{"formula": "orthorhombic PbCl2", "xc": "DFT (r2SCAN)", "cell length a [angstrom]": 7.659, "lattice parameter b [angstrom]": 4.549, "cell length c [angstrom]": 9.163, "experimental value": "a = 7.605 Å (compiled crystal data, on the paper's own axes)"}
{"formula": "Ti", "case": "(11-20) surface slab, t ≈ 7 Å, outermost Ti atoms replaced with Ta", "xc": "DFT (PBEsol)", "D(E) averaged from about 0.2 eV below to about 0.2 eV above E_F [states/eV per atom]": 1.440}
{"formula": "Ta2WS6", "case": "sheet", "xc": "PBE+SOC", "remark": "doubtful: it includes the strain energy of another functional's geometry", "ΔH_f [eV atom⁻¹]": -0.96}
{"formula": "Ge2BiSbTe5(010) surface", "sg": "Cm, monoclinic", "case": "12.1 Å thin film", "xc": "DFT (PBEsol)", "IP [eV]": 4.61}
{"formula": "Ta2NiS5", "sg": "Cmcm, orthorhombic", "case": "freestanding sheet, 2-layer stack", "xc": "PBE+D3(BJ)", "nearest-neighbor distance averaged over all atoms [angstrom]": 2.343, "thickness between the outermost atoms [angstrom]": 10.18, "average layer-to-layer distance [angstrom]": 6.040}
{"formula": "zinc-blende InN(110) surface", "case": "8.8 Å thin film", "xc": "DFT-LDA", "CBM depth below vacuum [eV]": 4.94, "experimental value": "InN (P63mc): electron affinity = 5.8 eV"}
{"formula": "ordered Hf0.5Zr0.5S2", "sg": "P2/m, monoclinic", "case": "freestanding sheet, 3-layer stack", "xc": "PBE0+D3(BJ)", "CBM depth below vacuum [eV]": 4.85}
{"formula": "IrCuAl2", "sg": "Cmme, orthorhombic", "xc": "DFT (PBE)", "cell volume per atom [Å³/atom]": 13.6}